ZrGeO4 (I41/a) was studied in hybrid DFT (HSE06), where its computed bandgap energy equals 5.83 eV.
Within DFT (PBEsol), B2CSe (I-42d) (remark: doubtful) is found to have a static ε_r of 10.4.
AuPt6Sb (Fm-3m) was studied in AM05 (remark: doubtful: it includes the strain energy of another functional's geometry), where its ΔE_f equals -0.07 eV per atom.
VCuSe2 (P63mc) was studied in DFT (r2SCAN) (remark: doubtful: the gap is so narrow that the bands may be crossed or inverted), where its computed bandgap energy equals 0.06 eV.
Within r²SCAN+rVV10, GaIn3N2As2 (Amm2) is found to have a computed bandgap energy of 0.00 eV.
Sn2Rh4VNb (Cmmm) was studied in DFT (r2SCAN) (remark: not the ground state), where its N(E) within ~0.4 eV of E_F equals 0.474 states/eV per atom, its spin polarization near the Fermi level equals 22.13 %, its largest normal-mode wavenumber at the simulation cell's Brillouin-zone center equals 256.9 cm^-1, its largest atomic spin magnetic moment equals 1.964 μB and its mixing energy relative to VRh2Sn and NbRh2Sn in the I4/mmm structure equals -21.93 meV per atom.
Cd2MgS2Se (I-4m2) (ε_biax = +2.4% in the (001) plane) was studied in hybrid DFT (HSE06), where its computed bandgap energy equals 2.42 eV.
Li2RbCsS2 (P4mm) was studied in DFT (LDA), where its effective mass of electrons equals 0.61 m₀.
Ag4La (I4/mmm) was studied in hybrid DFT (HSE06), where its V/N equals 22.4 Å^3/atom.
Within DFT (PBEsol), Al5Mg (P-6m2) is found to have a phonon-limited basal-plane resistivity at 300 K of 5.042 μΩ cm, a 300 K lattice-scattering resistivity along c of 4.916 μΩ cm, a λ_ep of 0.475 and a conduction-electron mean free path at 300 K of 14.54 nm.
Sc4InN2S (P-6m2) was studied in LAK, where its N(E) within ~0.2 eV of E_F equals 0.434 states/eV per atom.
YNa2SbO4 (P2/m) was studied in hybrid DFT (HSE06), where its lowest zone-centre optic mode frequency (negative when imaginary) equals -225.8 cm^-1.
Within PET-MAD-S 1.6+D3(BJ) (machine-learned potential), rhombohedral Ca3SiO5 (R3m) (uniaxial strain ε = -0.5% along [0001]) is found to have a V/N of 13.4 Å^3/atom. In the lab, unstrained Ca3SiO5 (R3m) shows a volume of 13.10 Å³/atom (diffraction).
HgCu2GeS3Se (Cm) was studied in HSE12+SOC, where its computed bandgap energy equals 1.27 eV.
Within DFT (r2SCAN), K3Cs2FrBr6 (C2/m) is found to have a static ε_r of 5.2.
Within MACE-MPA-0 (machine-learned potential), SnGeO4 (Pmmm) (remark: without LO-TO splitting) is found to have a highest Γ-point phonon frequency of 802 cm^-1.